Calculated properties

| compound | space group | case | method | cell volume per atom [Å³/atom] | measured |
|---|---|---|---|---|---|
| trigonal Bi4As2Se3 | #164 | - | r2SCAN | 29.7 | - |
| tetragonal CaScBi | #139 | - | r2SCAN | 29.0 | - |
| BiO2 | C2/c | - | r2SCAN+U+rVV10 | 14.0 | volume = 13.98 Å³/atom (diffraction) |
| orthorhombic Ca3Ir2Sn2 | #57 | - | r2SCAN+rVV10 | 23.8 | - |
| tetragonal GdIr2Ga2 | #129 | - | r2SCAN | 18.1 | - |
| cubic Hf3Al3C | #227 | - | r2SCAN | 16.4 | - |
| orthorhombic Pr2Cu5Al5 | #47 | - | r2SCAN | 16.9 | - |
| berlinite-type GaPO4 | - | - | r2SCAN | 12.8 | volume = 12.60 Å³/atom (173 K, diffraction) |
| trigonal InAl2F9 | #150 | - | r2SCAN | 12.2 | - |
| monoclinic BiZnVO5 | #14 | - | r2SCAN | 13.9 | - |
| NdMo6Te4Se4 | R3 | no spin | r2SCAN+rVV10 | 23.0 | - |
| trigonal Sr3MgTa2O9 | #164 | - | r2SCAN+rVV10 | 12.7 | - |
| inverse perovskite Sr3GeO | #62 | - | HSEsol | 25.0 | volume = 25.73 Å³/atom (diffraction) |
| HBr phase III | #36 | - | optB86b-vdW | 21.8 | volume = 23.36 Å³/atom (diffraction) |
| orthorhombic K2NaInSb2 | #64 | - | r2SCAN+rVV10 | 33.3 | - |
| Pb3Zn3(TeO6)(PO4)2 | P321 | - | HSE06 | 14.0 | volume = 13.74 Å³/atom (293 K, diffraction) |